Experiment gives Mn(CO3)2 (C2/c) a volume of 14.68 Å³/atom (diffraction). We ran r2SCAN+U on Mn(CO3)2 (manganese(IV) carbonate) (#14) and found that its cell volume per atom is 10.1 A^3/atom.
When CaYMg2 (#123) is calculated with DFT-r2SCAN, the cell volume per atom is 29.4 A^3/atom.
As measured, Li17Ag3Sn6 (P31m) has a volume of 18.43 Å³/atom (223 K, diffraction). When Li17Ag3Sn6 (P31m) is calculated with DFT-r2SCAN, the cell volume per atom is 18.3 A^3/atom.
When PdAg (#187) is calculated with DFT-r2SCAN, the cell volume per atom is 16.0 A^3/atom.
When BaMgS2 (#129) is calculated with r2SCAN+rVV10, the cell volume per atom is 25.4 A^3/atom.
When V4C3As (#194) is calculated with DFT-r2SCAN, the cell volume per atom is 10.3 A^3/atom.
When Cs3Sr2I2Cl5 (#139) is calculated with r2SCAN+rVV10, the cell volume per atom is 39.7 A^3/atom.
When KCeTiO4 (#129) is calculated with r2SCAN+U, the cell volume per atom is 14.1 A^3/atom.
We ran DFT-r2SCAN on BaMg5Al2 (#71) and found that its cell volume per atom is 26.2 A^3/atom.
We ran DFT-r2SCAN on BaNi5Sb3 (Cmcm) and found that its cell volume per atom is 18.3 A^3/atom.
In experiments on Cs2HgSe2 (Pbam), the volume is 39.83 Å³/atom (100 K, diffraction). When Cs2HgSe2 (#55) is calculated with r2SCAN+rVV10, the cell volume per atom is 40.0 A^3/atom.
We ran DFT-r2SCAN on CaRh2 (#227) and found that its cell volume per atom is 17.6 A^3/atom.